Calculated properties

Within r²SCAN, Y2Cr4Al3C3 (C2/c) is found to have a B0 of 126 GPa.
Within r2SCAN+rVV10, InBr2Cl (C2) is found to have a B0 of 16 GPa.
Within r²SCAN, MnS₄Zr₂ (C2/m, No. 12) is found to have a B0 of 72 GPa.
Measurements on MgSe (Fm-3m) find a bulk modulus of 62.8 GPa (powder, energy-dispersive X-ray diffraction under pressure). Within r2SCAN+rVV10, magnesium selenide (MgSe) (R3m, No. 160) is found to have a B0 of 51 GPa.
Mo₆TaV₅ (Immm, No. 71) was studied in r²SCAN, where its B0 equals 236 GPa.
Within r²SCAN, Cu₂PtZn (P4/mmm, No. 123) is found to have a B0 of 181 GPa.
In2CrZr2Se6 (C2/m) was studied in r2SCAN+rVV10, where its B0 equals 36 GPa.
BaNbO₆V (P3, No. 143) was studied in r²SCAN, where its B0 equals 87 GPa.
Within r²SCAN, Al₂CaPt₂ (P4/nmm, No. 129) is found to have a B0 of 118 GPa.
Ca₂F₈SrV (P2/m, No. 10) was studied in r2SCAN+U, where its B0 equals 83 GPa.
Within r2SCAN+U+rVV10, Br₂FTi (Immm, No. 71) is found to have a B0 of 31 GPa.
KLi₂PSe₄ (I4̄2m, No. 121) was studied in r2SCAN+rVV10, where its B0 equals 28 GPa.
Within r²SCAN, Ba₃Si₅ (Cmcm, No. 63) is found to have a B0 of 41 GPa.
Within r²SCAN, half-Heusler DyNiSb is found to have a B0 of 101 GPa.
Ir₃PtSc₂Si₄ (P4̄m2, No. 115) was studied in r²SCAN, where its B0 equals 196 GPa.
AlCa₃Zn₃ (C2/m, No. 12) was studied in r²SCAN, where its B0 equals 42 GPa.